{"compound": "trigonal Zn5CdO6", "space_group": "P3m1", "system": "-0.5% biaxial strain in the (0001) plane", "method": "DFT-PBE", "theoretical minimum direct band gap [eV]": 0.203}
{"compound": "tetragonal BeLiP", "space_group": "P4/nmm", "system": "on the lattice of LiBeAs", "method": "GW (G0W0 from PBE)", "theoretical minimum direct band gap [eV]": 2.406}
{"compound": "orthorhombic Hf3Sr2BaO9", "space_group": "Cmmm", "method": "DFT-PBEsol", "theoretical minimum direct band gap [eV]": 3.808}
{"compound": "hexagonal AlB7N8", "space_group": "P-6m2", "method": "PBE+D3(BJ)", "theoretical minimum direct band gap [eV]": 2.702}
{"compound": "orthorhombic AlGaIn2SbAs3", "space_group": "Pmm2", "system": "+1% uniaxial strain along [010]", "method": "DFT-PBEsol", "remark": "doubtful: the gap is so narrow that the bands may be crossed or inverted", "theoretical minimum direct band gap [eV]": 0.133}
{"compound": "trigonal Zn3CdO4", "space_group": "P3m1", "system": "+1.5% biaxial strain in the (0001) plane", "method": "HSE06@PBE", "theoretical minimum direct band gap [eV]": 1.744, "lab value": "Zn3CdO4 (alloy, P63mc): band gap = 2.46 eV (film, near-band-edge luminescence)"}
{"compound": "rhombohedral YLiNCl", "space_group": "R3m", "method": "GW (G0W0 from PBE)", "theoretical minimum direct band gap [eV]": 4.755}
{"compound": "beta-NbPO5", "space_group": "Pnma", "method": "DFT-HSE06", "theoretical minimum direct band gap [eV]": 3.801}
{"compound": "BiTaF8", "space_group": "Cmmm", "method": "PBE0@PBE", "theoretical minimum direct band gap [eV]": 5.788}
{"compound": "tetragonal TaPb2YO6", "space_group": "P4/mmm", "method": "revPBE", "theoretical minimum direct band gap [eV]": 1.764}
{"compound": "InGaN2", "space_group": "P3m1", "method": "HSE06@PBE", "theoretical minimum direct band gap [eV]": 1.061, "lab value": "In0.5Ga0.5N (alloy, wurtzite, P63mc): band gap = 1.75 eV (film, 295 K, optical absorption)"}
{"compound": "rhombohedral Cd5SSe4", "space_group": "R3m", "system": "+2% biaxial strain in the (001) plane", "method": "DFT-PBEsol", "theoretical minimum direct band gap [eV]": 0.453}
{"compound": "monoclinic Ge4SSe3", "space_group": "Pm", "system": "+2% uniaxial strain along [100], other dimensions held", "method": "r²SCAN+rVV10", "theoretical minimum direct band gap [eV]": 1.225}
{"compound": "Hf3ZrO8", "space_group": "P-4m2", "system": "-0.5% biaxial strain in the (100) plane", "method": "mBJ", "theoretical minimum direct band gap [eV]": 5.378}
{"compound": "monoclinic Mg2SiGeN4", "space_group": "Pc", "system": "+1.5% biaxial strain in the (010) plane, other dimensions held", "method": "DFT-r2SCAN", "theoretical minimum direct band gap [eV]": 4.061}
{"compound": "tetragonal HfZrO4", "space_group": "P-4m2", "system": "on the lattice of ZrTiO4", "method": "GW (G0W0 from PBEsol)", "theoretical minimum direct band gap [eV]": 6.148}
{"compound": "K5RbS6", "space_group": "Amm2", "system": "-4.5% biaxial strain in the (100) plane", "method": "HSE06@PBE", "theoretical minimum direct band gap [eV]": 2.622}
{"compound": "α-PbO2-type GeO2", "space_group": "Pbcn", "method": "B3LYP", "theoretical minimum direct band gap [eV]": 3.543, "lab value": "GeO2 (rutile, P42/mnm): optical gap = 5.35 eV (direct-allowed transition)"}
{"compound": "ScSb3Se2Te4", "space_group": "R3m", "method": "r²SCAN+rVV10", "theoretical minimum direct band gap [eV]": 0.439}
{"compound": "monoclinic CdZnSi2O6", "space_group": "Cm", "system": "-0.75% biaxial strain in the (010) plane", "method": "PBE+D3", "theoretical minimum direct band gap [eV]": 1.541}
{"compound": "tetragonal SnLiCsN2", "space_group": "P-4m2", "system": "+1% biaxial strain in the (001) plane, other dimensions held", "method": "DFT-PBEsol", "theoretical minimum direct band gap [eV]": 0.697}
{"compound": "tetragonal GaScB2N4", "space_group": "P-42m", "method": "GW (G0W0 from PBE)", "theoretical minimum direct band gap [eV]": 3.776}
{"compound": "Si3As3N", "space_group": "P63/m", "system": "+3% biaxial strain in the (0001) plane, other dimensions held", "method": "DFT-PBEsol", "remark": "doubtful: the gap is so narrow that the bands may be crossed or inverted", "theoretical minimum direct band gap [eV]": 1.050}
{"compound": "trigonal Cd2PbSSe2", "space_group": "P-3m1", "system": "+1.2% biaxial strain in the (0001) plane", "method": "PBE0@PBE", "theoretical minimum direct band gap [eV]": 1.967}